Simulation summary

At the r2SCAN level, orthorhombic Co2Ru (Immm) shows a calculated electronic band gap of 0.00 eV.
According to PBEsol, triclinic Al4Pd3AgMg2 (P1) has a mean atomic volume of 16.2 Å3/atom.
At the PBEsol level, a neutral hydrogen interstitial (H_i) in tetragonal NbKRb2O4 (I-42m) (32-atom cell, from the pure elements) shows a formation enthalpy of 1.19 eV.
According to HSE06, monoclinic In3YLa2SeS5 (Cm) has a ΔE_f of -1.55 eV atom⁻¹.
At the PBEsol level, a (010)-oriented monoclinic TaTi2Zr3N6 surface (C2/m) (4.7 Å film) shows a DOS within ~0.2 eV of E_F of 0.554 states/eV per atom.
According to rMS-RPBEl, hexagonal Hf2S (P63/mmc) has a DOS within ~0.4 eV of E_F of 0.446 states/eV per atom.
At the PET-MAD-S 1.6 (machine-learned potential) level, a neutral germanium vacancy defect (VGe) (9-fold site) in hexagonal Rh6LaGe4 (P-6m2) (33-atom cell, from the pure elements) shows a formation enthalpy of 3.85 eV.
At the PBEsol level, a (001)-oriented orthorhombic SiSn surface (Pnnm) (10.6 Å film, hydrogen-capped) shows a surface formation energy with respect to the bulk and H2 molecules of 0.306 J/m2.
According to r2SCAN+SOC, a (101)-oriented MoSi2-type PdTi2 surface (I4/mmm) (5.9 Å film) has an E_vac − E_F of 3.49 eV.
According to r2SCAN, a (010)-oriented monoclinic BaAs3 surface (P21/c) (7.8 Å film) has an E_surf of 0.45 J/m2.
According to r2SCAN, a (10-10)-oriented hexagonal Al3Co2RhHf3 surface (P-62m) (5.9 Å film) has an E_surf of 2.41 J/m2.
At the PBEsol level, neutral antisite copper on the platinum sublattice (CuPt) in tetragonal CuPdPtHf (I-4m2) (32-atom cell, from the pure elements) shows a formation enthalpy of 1.55 eV.
According to PBEsol, a neutral zinc vacancy defect (VZn) in rhombohedral ZnCN2 (R-3m) (32-atom cell, from the pure elements) (remark: doubtful) has a formation enthalpy of 3.46 eV.
According to BEEF-vdW, TaNb2MoCo8 (P3m1) has a DOS within ~0.4 eV of E_F of 1.447 states/eV per atom, a spin polarization ratio near the Fermi energy of -9.85 % and a maximum spin magnetic moment on a single atom of 0.989 μB.
At the PBEsol level, As substituting for Ge in Pd7InGe2 (Fmmm) (1 in 6) shows a DOS within ~0.4 eV of E_F of 0.324 states/eV per atom.
According to PBEsol, K3Ag2F7 (Ccce) has a lattice constant a of 6.113 Å, a lattice parameter b of 21.56 Å and a cell length c of 6.113 Å. As measured, it has a = 6.34, b = 20.812, c = 6.213 Å (293 K, diffraction, on the paper's own axes).
At the HSE03 level, molybdenum-site rhenium (ReMo) (next to 8 Mo and 4 Ni) in tetragonal NiPtMo6 (P4/mmm) (1 in 24) shows a DOS within ~0.4 eV of E_F of 0.677 states/eV per atom.
At the DD-r2SCANH level, oxygen-site phosphorus (PO) in ferroelectric NbLiO3 (R3c) (1 in 24) (remark: doubtful) shows a calculated largest eigenvalue gap in the neighborhood of the Fermi level of 2.532 eV. When undoped NbLiO3 (R3c) is measured, the optical gap is 3.8 eV (optical absorption).
According to r2SCAN+D3(BJ), a (100)-oriented tetragonal NbRb2O3F surface (I4mm) (10.0 Å film) has an electron affinity χ of 3.04 eV.
According to r2SCAN, arsenic-site gallium (GaAs) in tetragonal Fe2SrPAs (I4mm) (1 in 5) has a DOS within ~0.4 eV of E_F of 0.676 states/eV per atom.
According to PBEsol, a neutral As vacancy (site 3 of 4) in a sheet of SiAs2 (48-atom cell) has an E_vac − E_F of 5.02 eV.
According to HSE12, a neutral oxygen vacancy defect (VO) (site 4 of 10) in monoclinic Cr3K2O10 (P21/c) (60-atom cell) (remark: doubtful) has a calculated largest eigenvalue gap in the neighborhood of the Fermi level of 2.307 eV.
At the r2SCAN level, tellurium-site antimony (SbTe) (next to 2 Cd and 2 Zn) in tetragonal Zn2Cd2SeTe3 (P-4m2) (1 in 12) shows a substitutional energy of 1.61 eV.
At the r2SCAN level, the (010) surface of Sc6Ge2PTe3 (C2/m) (17.7 Å film) shows a mean nearest-neighbour distance of 2.736 Å, a film thickness measured between the outermost atomic centers of 16.29 Å and a smallest interatomic separation of 2.562 Å.
At the BEEF-vdW level, orthorhombic CuPd2Sc (Fmmm) shows a DOS within ~0.4 eV of E_F of 0.340 states/eV per atom.
According to rMS-RPBEl, a (10-10)-oriented film of Pd3Ta (about 14 Å thick ({10-10} on the underlying hexagonal axes), with Au for the outermost Pd) has an E_vac − E_F of 4.74 eV.
At the r2SCAN level, a neutral arsenic vacancy defect (VAs) (site 4 of 4) in monoclinic Ga4InAs4Sb (Cm) (30-atom cell) shows a calculated largest eigenvalue gap in the neighborhood of the Fermi level of 0.241 eV and a calculated HOMO-LUMO gap of 0.000 eV.
According to OFR2, monoclinic InAu3Ag2 (C2) (remark: doubtful: it includes the strain energy of another functional's geometry) has a ΔE_f of -0.11 eV atom⁻¹.
At the r2SCAN level, orthorhombic GaZn3Cu (Cmcm) shows a lattice constant a of 4.288 Å, a lattice parameter b of 11.61 Å, a cell length c of 5.737 Å, a density of 7.662 g cm⁻³, a mean nearest-neighbour distance of 2.523 Å and a smallest interatomic separation of 2.497 Å.
At the r2SCAN level, monoclinic Y3Ca3P3Te2S (Cm) shows a harmonic mean of the directional hole effective masses of 0.434 m_0, a shear modulus (VRH average) of 42.29 GPa, a Young's modulus (Voigt–Reuss–Hill average) of 103.1 GPa, an energy of mixing ΔE_mix (reference states: CaYPTe and CaYPS, both in space group R3m) of 23.72 meV per atom, a Hill-averaged Poisson ratio of 0.218 and a polycrystalline longitudinal elastic wave velocity v_l of 5.374 km/s.
At the PBEsol level, a (11-20)-oriented trigonal CrMgF6 surface (P312) (4.8 Å film) shows an electron affinity χ of 7.44 eV.
According to mBEEF, a (11-20)-oriented rhombohedral IrKF6 surface (R-3m) (15.2 Å film) has a maximum spin magnetic moment on a single atom of 1.325 μB.